Compound  Space group  System  Functional  Remark  Maximum zone-center phonon frequency (no LO-TO splitting) [cm^-1]  observed
CoCu  Pm-3m  -  SevenNet-l3i5 (machine-learned potential)  without LO-TO splitting  279  -
wurtzite InN  P63mc  -  PET-MAD-S 1.6 (machine-learned potential)  without LO-TO splitting  571  InN (F-43m): highest zone-centre phonon 457 cm⁻¹ (film, Raman scattering)
rock-salt SiC  Fm-3m  +3% biaxial strain in the (001) plane, other dimensions held  non-SCC DFTB (tight binding)  without LO-TO splitting  909  unstrained SiC (3-layer polytype, F-43m): highest zone-centre phonon 795 cm⁻¹ (Raman)
Hf8C5  R-3m  -  SevenNet-l3i5 (machine-learned potential)  without LO-TO splitting  642  -
ordered GaTe0.25Se0.5S0.25  P3m1  -4.5% biaxial strain in (0001), no Poisson relaxation  PBE+D3(BJ)  without LO-TO splitting  350  -
ordered Ge0.5Sn0.5O2  Cmmm  -1.5% strain applied along the [010] axis  SevenNet-l3i5 (machine-learned potential)  without LO-TO splitting  772  -
SnSe  P4/nmm  -  rev-vdW-DF2  without LO-TO splitting  126  -
SrCaPI  Pmm2  P = 3 GPa  DFT-PBEsol  without LO-TO splitting  337  -
Cu2BrI  Pmc21  -  GFN1-xTB (tight binding)  without LO-TO splitting  191  -
LiAl5S8  F-43m  -  PET-OMat-S+D3(BJ) (machine-learned potential)  without LO-TO splitting  517  -
TaSi5C6  P3m1  -  GFN1-xTB (tight binding)  without LO-TO splitting  795  -
TaIrCo2  P4/mmm  -  DFT (LDA)  without LO-TO splitting  251  -
ZrRuN2  R-3m  under biaxial strain of +1% in the (0001) plane  PET-OMAD-S+D3(BJ) (machine-learned potential)  without LO-TO splitting  608  -
InAgP2O6  C2  -  MACE-MPA-0+D3(BJ) (machine-learned potential)  without LO-TO splitting  967  -
Sc2BN3  P-3m1  -  SevenNet-l3i5 (machine-learned potential)  without LO-TO splitting  708  -
LiNiAl2  Fm-3m  P = 2 GPa  MACE-MPA-0 (machine-learned potential)  without LO-TO splitting  493  -